Simulation summary

At the LDA level, cubic nickel ditelluride [No. 205] shows a shear modulus (Hill average) of 41.19 GPa, a Young's modulus (Hill average) of 108.2 GPa, an elastic constant C11 of 156.8 GPa, an elastic constant C12 of 66.52 GPa, an elastic constant C44 of 38.75 GPa and a Poisson's ratio (Hill average) of 0.313.
At the GFN1-xTB (tight binding) level, hexagonal gallium monoarsenide [No. 194] shows a shear modulus (Hill average) of 16.79 GPa, a Young's modulus (Hill average) of 46.40 GPa, an energy relative to the zinc blende structure of 254.7 meV/atom, a Poisson's ratio (Hill average) of 0.381, a longitudinal speed of sound in a polycrystal of 3.800 km/s and a transverse speed of sound in a polycrystal of 1.665 km/s. Experiment gives GaAs (F-43m) a Young's modulus of 119 GPa (single crystal), a longitudinal speed of sound of 5.24 km/s and a transverse speed of sound of 3.35 km/s (300 K). Experiment gives GaAs (phase not stated) a shear modulus of 46.6 GPa (isotropic average). Experiment gives GaAs (sphalerite, F-43m) a Poisson's ratio of 0.29.
At the SevenNet-0 (machine-learned potential) level, orthorhombic AgCoCu [No. 44] shows a shear modulus (Hill average) of 28.65 GPa, a Young's modulus (Hill average) of 79.40 GPa, a Poisson's ratio (Hill average) of 0.386, a longitudinal speed of sound in a polycrystal of 4.081 km/s, a transverse speed of sound in a polycrystal of 1.761 km/s and an elastic Debye temperature of 246.9 K.
According to PET-OMat-S (machine-learned potential), L12 trinickel silicide (lattice fixed to that of Ni$_3$Ge) has a shear modulus (Hill average) of 87.59 GPa, a Young's modulus (Hill average) of 222.1 GPa, an elastic constant C11 of 249.0 GPa, an elastic constant C12 of 114.4 GPa, an elastic constant C44 of 104.5 GPa and a Poisson's ratio (Hill average) of 0.268. Experimentally, unstrained Ni3Si (Pm-3m) has a Young's modulus of 139.3 GPa.
According to GFN1-xTB (tight binding), rhombohedral Ru$_{11}$W [No. 155] has a shear modulus (Hill average) of 143.8 GPa, a Young's modulus (Hill average) of 354.1 GPa, an elastic constant C11 of 412.1 GPa, an elastic constant C12 of 127.3 GPa, an elastic constant C13 of 111.1 GPa and an elastic constant C33 of 455.7 GPa.
At the PET-OMat-S (machine-learned potential) level, B3 titanium(IV) carbide shows a shear modulus (Hill average) of 50.42 GPa, a Young's modulus (Hill average) of 136.8 GPa, an elastic constant C11 of 204.5 GPa, an elastic constant C12 of 136.2 GPa, an elastic constant C44 of 65.44 GPa and a Poisson's ratio (Hill average) of 0.357. When TiC (Fm-3m) is measured, the Young's modulus is 440 GPa and the Poisson's ratio is 0.19. When TiC (face centered cubic, Fm-3m) is measured, the shear modulus is 186 GPa.
According to SevenNet-l3i5+D3(BJ) (machine-learned potential), rhombohedral Al$_3$InO$_6$ [No. 146] has a shear modulus (Hill average) of 110.9 GPa, a Young's modulus (Hill average) of 282.8 GPa, an elastic constant C11 of 395.4 GPa, an elastic constant C12 of 162.0 GPa, an elastic constant C13 of 110.1 GPa and an elastic constant C33 of 340.3 GPa.
According to SevenNet-l3i5 (machine-learned potential), tetragonal GeSiW [No. 107] has a shear modulus (Hill average) of 94.17 GPa, a Young's modulus (Hill average) of 246.7 GPa, an elastic constant C11 of 300.9 GPa, an elastic constant C12 of 235.1 GPa, an elastic constant C13 of 94.50 GPa and an elastic constant C33 of 494.8 GPa.